Computed values

With PET-OMAD-S (machine-learned potential), we obtain for ZrSi2O6 (C2) a mean atomic volume of 16 Å^3/atom. With PBEsol+D3(BJ), we obtain for cubic antiperovskite K3OCl a mean atomic volume of 25 Å^3/atom. Calculations on orthorhombic CdHgSSe (Pmm2) with PBEsol yield a mean atomic volume of 27 Å^3/atom. With PBEsol, we obtain for orthorhombic ZrIrSi2 (Pmc21) a mean atomic volume of 16 Å^3/atom. With PET-OMAD-S (machine-learned potential), we obtain for trigonal SnGe (P3m1) (+1% biaxial strain in the (0001) plane) a mean atomic volume of 29 Å^3/atom. Calculations on orthorhombic MnFe2Co (Cmmm) with PET-OMat-S (machine-learned potential) yield a mean atomic volume of 11 Å^3/atom. Calculations on trigonal Zn2SSe (P3m1) (P3m1 order with 38% unlike pairs) with PBE yield a mean atomic volume of 22 Å^3/atom. Calculations on monoclinic Sr2V6O13 (Cm) with PBE+U yield a mean atomic volume of 13 Å^3/atom. Calculations on tetragonal yttrium niobate (YNbO4) (P-4m2) (at 20 GPa) with LDA yield a mean atomic volume of 10 Å^3/atom. Experimentally, YNbO4 (C2/c) at ambient pressure has a volume of 12.36 Å³/atom (diffraction). Calculations on cubic Zn3Bi2 (Pn-3m) (at 1.5 GPa) with PBEsol yield a mean atomic volume of 26 Å^3/atom. Calculations on cubic NaTl2Bi (Fm-3m) with PW91 yield a mean atomic volume of 31 Å^3/atom. With MS2, we obtain for cubic barium nickel tungstate (Ba2NiWO6) (Fm-3m) a mean atomic volume of 13 Å^3/atom. As measured, it has a volume of 13.12 Å³/atom (diffraction). With LDA, we obtain for tetragonal In3P2As (I-4m2) a mean atomic volume of 26 Å^3/atom. Calculations on trigonal InGaSb2 (P3m1) with MACE-MPA-0 (machine-learned potential) yield a mean atomic volume of 33 Å^3/atom. With r2SCAN, we obtain for trigonal LiNiGaCl6 (P-31c) (remark: not the ground state) a mean atomic volume of 19 Å^3/atom. With MACE-MPA-0 (machine-learned potential), we obtain for cubic Sn4C3Ge (P-43m) a mean atomic volume of 19 Å^3/atom. Calculations on C54 titanium disilicide (+1% uniaxial strain along [010]) with PET-OMat-S (machine-learned potential) yield a mean atomic volume of 14 Å^3/atom. As measured, unstrained TiSi2 (Fddd) has a volume of 14.14 Å³/atom (diffraction). Calculations on monoclinic TiW7 (P2/m) with r2SCAN yield a mean atomic volume of 16 Å^3/atom. With PBEsol, we obtain for monoclinic Pd2TeSeS2 (Pc) (+3.6% uniaxial strain along [001]) (remark: doubtful: it relaxed to a cell whose proportions differ from the given one's by over 8%) a mean atomic volume of 22 Å^3/atom. With PBEsol, we obtain for trigonal In2Ga3AlN6 (P3m1) a mean atomic volume of 13 Å^3/atom. Calculations on rhombohedral Li2ZrWO6 (R3) with PET-OMat-S+D3(BJ) (machine-learned potential) yield a mean atomic volume of 11 Å^3/atom. Calculations on tetragonal hafnium oxide (HfO2) (P42/nmc) with PBE yield a mean atomic volume of 11 Å^3/atom. In the lab, HfO2 (P21/c) shows a volume of 11.53 Å³/atom (diffraction). Calculations on cubic yttrium dialuminide (YAl2) (Fd-3m) (at 0.5 GPa) with r2SCAN yield a mean atomic volume of 20 Å^3/atom. Calculations on orthorhombic Cs2SnBr3I3 (Fmm2) (+2.4% biaxial strain in the (100) plane) with PBE yield a mean atomic volume of 45 Å^3/atom. With LDA, we obtain for orthorhombic boron nitride (BN) (Fmm2) (+2.4% biaxial strain in the (010) plane) a mean atomic volume of 9 Å^3/atom. In the lab, unstrained BN (F-43m) shows a volume of 5.91 Å³/atom (diffraction). Calculations on cubic NaRbAu2 (Fm-3m) with rev-vdW-DF2 yield a mean atomic volume of 28 Å^3/atom. With MACE-MPA-0 (machine-learned potential), we obtain for trigonal PbMo5Ge6 (P3m1) a mean atomic volume of 19 Å^3/atom. With vdW-DF-cx, we obtain for RuNiAl2 (Cmmm) (P4/mmm order with 67% unlike pairs) a mean atomic volume of 13 Å^3/atom. With SevenNet-0 (machine-learned potential), we obtain for ZrHfTi2O8 (P-1) a mean atomic volume of 12 Å^3/atom. Calculations on TiOCl (Pmmn) (-3% biaxial strain in the (001) plane) with rVV10 yield a mean atomic volume of 16 Å^3/atom. As measured, unstrained TiOCl (Pmmn) has a volume of 17.14 Å³/atom (diffraction). Calculations on rocksalt calcium telluride (Fm-3m) with revPBE+D3(BJ) yield a mean atomic volume of 30 Å^3/atom. As measured, CaTe (Fm-3m) has a volume of 31.93 Å³/atom (diffraction). With PET-OMAD-S (machine-learned potential), we obtain for fluorite-type barium fluoride a mean atomic volume of 19 Å^3/atom. In experiments on it, the volume is 19.86 Å³/atom (diffraction).